Computed values

According to derived from G0W0 with the Bethe-Salpeter equation (from r2SCAN), the lithium gallium sulfide LiGaS2 (I-42d, no. 122) has a calculated absolute deviation of the optical gap from 5.2 eV of 0.46 eV.
At the DFT-PBE level, the niobium beryllium boride NbBeB (P63/mmc, no. 194) shows a heat of formation of -0.66 eV per atom.
According to DD-r2SCANH, the calcium beryllium oxide CaBeO2 (Pna21, no. 33) has a calculated Eg of 7.59 eV.
At the r2SCAN+U level, the iron oxide FeO (P42/m, no. 84) shows an atomic volume of 16.8 Å3/atom. As measured, FeO (R-3m) has a volume of 10.04 Å³/atom (12 K, diffraction).
At the DFT-r2SCAN level, Be2Rb2Si2O7 (Pnn2, no. 34) shows a heat of formation of -2.81 eV per atom.
At the DFT-r2SCAN level, the thallium platinum sulfide Tl2PtS2 (Immm, no. 71) shows a bulk modulus K of 43 GPa.
According to a learned potential, on a structure that the potential relaxed and DFT didn't, the cesium ruthenium oxide CsRuO3 (P63/mmc, no. 194) has a mean atomic volume of the structure optimised with a machine-learned potential and not with DFT of 17.13 Å3/atom, an E_f (MLIP energy and geometry, not DFT-relaxed) of -1.282 eV per atom and a machine-learned force field energy above the hull of competing phases (MLFF-optimised geometry, not optimised by DFT) of 23 meV atom⁻¹.
At the DFT-r2SCAN level, BeH3N (I212121, no. 24) shows a net magnetization of 0.00 Bohr magnetons per atom.